First-principles data

crystal	space group	method	atomic volume [Å³/atom]	measured
Ru2O5	C2/c, No. 15	r2SCAN	11	-
pyrochlore Lu2V2O7	-	r2SCAN+U+rVV10	11	-
BaSe2S	P-421m	r2SCAN+rVV10	27	-
Gd4NiTe2	Pnma, No. 62	r2SCAN	27	-
Hf15WO32	Cm, No. 8	r2SCAN	10	-
CoIn8Ga7Sb16	I-42m, No. 121	r2SCANh	31	-
La2MgNiO6	C2/m, No. 12	r2SCAN+U	11	-
BeCdSn2As4	I-4	r2SCAN+rVV10	25	-
Sc12Ni6Al	Im-3	r2SCAN+rVV10	19	-
InGeSe3	R-3, No. 148	HSE06+D3	24	-
Ca12Fe3InAl4Zr8Si4O48	C2, No. 5	r2SCAN+U	12	-
Ba5In4Te4S7	Imm2, No. 44	r2SCAN+rVV10	32	volume 31.43 Å³/atom (293 K, diffraction)
zinc-blende ZnS	F-43m	r2SCANh	20	volume 19.84 Å³/atom (diffraction)
Rb2GeTeO6	R3, No. 146	r2SCAN+rVV10	15	-
CuIn3P2S2	P-4m2, No. 115	r2SCAN+rVV10	23	-
SrInBi	Pnma	r2SCAN+rVV10	35	-